Calculated properties

## KInTe$_2$ [#140]
r2SCAN results
lattice constant a: 8.734 Å
lattice constant c: 7.391 Å
density: 4.819 g/cm³
mean distance to the nearest neighbour: 3.049 Å
mean distance from K to its 10 nearest neighbours: 3.715 Å
measured: a = 8.52, c = 7.39 Å